orthorhombic perovskite MgTiO3 in Pnma, No. 62 | r2SCAN0+SOC | computed smallest direct gap: 5.131 eV; vs experimental value: MgTiO3 (geikielite, R-3): band gap = 3.7 eV
2H-CuAlO2, -3.6% biaxial strain parallel to (11-20), zero out-of-plane strain | HSE06 | computed smallest direct gap: 3.829 eV
IF in P21/c, No. 14 | HSE06+D3(BJ) | computed smallest direct gap: 2.351 eV
Ge2Si in P3m1, -2.25% biaxial strain in the (0001) plane | GFN1-xTB (tight binding) (remark: doubtful: the gap is so narrow that the bands may be crossed or inverted) | computed smallest direct gap: 0.999 eV
LuInB2O6 in R-3, No. 148 | HSEsol | computed smallest direct gap: 5.982 eV
AgMg2AlO4 in I-42m, No. 121 | PBEsol | computed smallest direct gap: 1.812 eV
Rb2YBiS4 in P2/m, at 4 GPa | HSE06 | computed smallest direct gap: 3.055 eV
Hg6S3Se2Te in P31m, No. 157 | M06-2X | computed smallest direct gap: 2.352 eV
Ca2Al2O5 in Ima2, No. 46 | MS1 | computed smallest direct gap: 4.150 eV
MgTe in P4/nmm, No. 129 | MS1 | computed smallest direct gap: 2.363 eV; vs experimental value: MgTe (F-43m): band gap = 3.6 eV
C54 RuAl2, uniaxial strain ∥ [010]: +1.5%, transverse dimensions constant | GW (G0W0@HSE06) | computed smallest direct gap: 1.664 eV
Rb4I3BrF4 in Amm2, No. 38, +1% uniaxial deformation along [001] | CAM-B3LYP | computed smallest direct gap: 5.747 eV
MgAl2O4 spinel | HISS | computed smallest direct gap: 8.378 eV
YBi3O4Se2 in Amm2, No. 38, under biaxial strain of -1% in the (001) plane | HSE06 | computed smallest direct gap: 2.611 eV
Rb2ZrCl2I4 in C2/m, No. 12, under biaxial strain of +0.5% in the (001) plane | DD-r2SCANH+SOC | computed smallest direct gap: 4.053 eV
ordered Sc0.5Ga0.5N in R-3m, No. 166, +0.8% uniaxial deformation along [11-20] | evGW0@r2SCAN | computed smallest direct gap: 4.234 eV
Li2CdSnSe2Te2 in C2, No. 5 | HSE06 | computed smallest direct gap: 1.862 eV
majindeite (Mg2Mo3O8) | HSE06 (remark: doubtful: the cells may differ in a second way, such as a distortion that only some of them made, so their differences needn't come from the stated change) | computed smallest direct gap: 1.945 eV
Sc2O3 in Pbcn | DD-r2SCANH | computed smallest direct gap: 6.292 eV; vs experimental value: Sc2O3 (bixbyite, Ia-3): band gap = 6.3 eV
BeAu2SiTe4 in I-4, No. 82 | PBEsol | computed smallest direct gap: 0.216 eV
Be2CdZn3Te6 in P3m1, No. 156 | DD-r2SCANH | computed smallest direct gap: 2.547 eV
AlN in F-43m, No. 216, strained +3.38% in shear between [110] and [001] | GW (G0W0@r2SCAN) | computed smallest direct gap: 6.010 eV; vs experimental value: AlN (F-43m): smallest direct gap = 5.93 eV (film, spectroscopic ellipsometry)
Ga4Al2PSb5 in P3m1, No. 156 | TPSSh | computed smallest direct gap: 0.482 eV
PbTa2O6 in P4/mmm, +0.75% uniaxial strain along [001] | r2SCAN0 | computed smallest direct gap: 4.852 eV